Formula	Symmetry	Case	Method	Result	expt.
Mg4Co	I4/m	Li substituting for Mg, 1 in 20	r²SCAN	cell length a 7.638 Å; lattice parameter c 3.122 Å; average distance from the dopant site to its 2 nearest neighbors 2.656 Å; relative change in volume per atom -0.785 %	-
potarite (PdHg)	P4/mmm	-	r²SCAN	cell length a 3.056 Å; lattice parameter c 3.781 Å	a = 3.03, c = 3.692 Å (diffraction)
LaNiSiN	P4/nmm	C_N defect, site fraction 1/8	r²SCAN	cell length a 3.835 Å; lattice parameter c 8.359 Å; mean dopant–nearest-neighbour distance 1.825 Å; relative change in volume per atom 0.778 %	-
TaN (tantalum mononitride)	I4₁md	-	HSE	cell length a 2.892 Å; lattice parameter c 10.21 Å; calculated density 15.16 g cm⁻³; nearest-neighbor distance averaged over all atoms 2.208 Å; closest atom–atom distance 2.208 Å	TaN (hexagonal, P-62m): density = 14.1 g/cm³ (directly measured, not X-ray density)
Ag₂CuSnSe₄	I4̄	Co_Cu defect, site fraction 1/4	r²SCAN	cell length a 5.975 Å; lattice parameter c 11.46 Å; average distance from the dopant site to its 4 nearest neighbors 2.392 Å; relative change in volume per atom 0.381 %	-
BaMg2S3	Immm	-	HSE	cell length a 4.092 Å; b 5.203 Å; lattice parameter c 12.98 Å	-
RbK₂Cu₃As₂	R3̄m	S_As defect, site fraction 1/8	r²SCAN	cell length a 5.764 Å; lattice parameter c 20.62 Å; average distance from the dopant site to its 3 nearest neighbors 2.258 Å; relative change in volume per atom -1.271 %	-
MnRhP	P-62m	As substituting for P (next to 3 Mn and 6 Rh), 1 in 9	r²SCAN	cell length a 6.249 Å; lattice parameter c 3.609 Å; average distance from the dopant site to its 9 nearest neighbors 2.527 Å; relative change in volume per atom 1.532 %	-
Ca4AlSn3	C2/c	Sc substituting for Ca, 1 in 16	r²SCAN	cell length a 13.51 Å; b 12.12 Å; lattice parameter c 5.938 Å; average distance from the dopant site to its 15 nearest neighbors 3.540 Å; relative change in volume per atom -1.370 %	-
UCuAs₂	P4/nmm	Ag_Cu defect, site fraction 1/8	GGA-PBEsol	cell length a 3.904 Å; lattice parameter c 9.451 Å; average distance from the dopant site to its 8 nearest neighbors 2.695 Å; relative change in volume per atom 1.208 %	-
K₂Ca₂PAs	P4mm	S_As defect, site fraction 1/4	r²SCAN	cell length a 5.103 Å; lattice parameter c 7.557 Å; average distance from the dopant site to its 5 nearest neighbors 2.900 Å; relative change in volume per atom 1.582 %	-
Bi₂Si₃O₉	P6₃/m	Cr_Bi defect, site fraction 1/4	r²SCAN	cell length a 6.699 Å; lattice parameter c 9.570 Å; average distance from the dopant site to its 3 nearest neighbors 1.858 Å; relative change in volume per atom -3.568 %	-